DFT results

PbLi$_{2}$Dy [#225], on the lattice of DyPd2Pb / HISS / magnetization M 1.0 μB/atom
RbCrTeO6 [P312] / LDA / magnetization M 0.1 μB/atom
Fe$_{5}$Ge [#65] / SCAN+rVV10 / magnetization M 2.2 μB/atom
CdCoOS [P4/nmm] / PBEsol+SOC / magnetization M 0.6 μB/atom
Co$_{5}$Ru [#65] / GGA-PBEsol / magnetization M 1.0 μB/atom
NiRhF6 [P312] / GGA-PBEsol / magnetization M 0.4 μB/atom
MnMg$_{6}$As$_{2}$ [#189], P-62m order with 50% unlike pairs / GGA-PBEsol / magnetization M 0.4 μB/atom
MnPtS2 [R-3m], spins alternating (0001) planes / mBEEF / magnetization M 0.0 μB/atom
Ga$_{2}$Mn [#123] / r²SCAN / magnetization M 0.7 μB/atom
VK$_{2}$FCl$_{4}$ [#123] / LDA / magnetization M 0.2 μB/atom
Ni$_{4}$CoMn$_{3}$ [#123], +3% biaxial strain in the (001) plane / TASK / magnetization M 2.0 μB/atom
Sc5FeTe4 [I4/m], at 0.5 GPa / PBEsol+SOC / magnetization M 0.1 μB/atom
Ir$_{3}$Ru$_{13}$ [#123] / HSE / magnetization M 0.9 μB/atom
inverse Heusler AlCoMn$_{2}$ [#216], +1.8% shear strain between [110] and [001] / LDA (remark: doubtful) / magnetization M 0.5 μB/atom; vs expt.: unstrained AlCoMn2 (inverse Heusler, F-43m): saturation moment per atom = 0.5 μB
InPt$_{2}$U [#139], +3% biaxial strain in the (001) plane, other dimensions held / OFR2 / magnetization M 0.0 μB/atom
FeRuSr$_{2}$Se$_{6}$ [#12] / r²SCAN (remark: not the ground state) / magnetization M 0.4 μB/atom
NiPd$_{2}$ [#139], spins ferromagnetic / rVV10 / magnetization M 0.5 μB/atom
Mn$_{4}$Pt$_{3}$ [#146], at 15 GPa / r²SCAN (remark: not the ground state) / magnetization M 2.3 μB/atom
CrS$_{2}$ [#122] / LDA / magnetization M 0.6 μB/atom
full-Heusler SnCo$_{2}$Mn, +3% uniaxial strain along [110] / LDA / magnetization M 1.3 μB/atom; vs expt.: unstrained SnCo2Mn (Fm-3m): saturation moment per atom = 1.27 μB (saturation magnetisation)
Ni$_{6}$PdIr$_{2}$Fe$_{3}$ [#25] / HSEsol / magnetization M 1.4 μB/atom
Cu$_{5}$NiRh [#8] / r²SCAN / magnetization M 0.1 μB/atom
Cu$_{2}$Ni$_{5}$Cr [#139] / HSE (remark: doubtful: it relaxed to a cell whose proportions differ from the given one's by over 8%) / magnetization M 0.9 μB/atom
Mn$_{3}$MgSSe$_{3}$ [#156] / PBEsol+SOC / magnetization M 1.9 μB/atom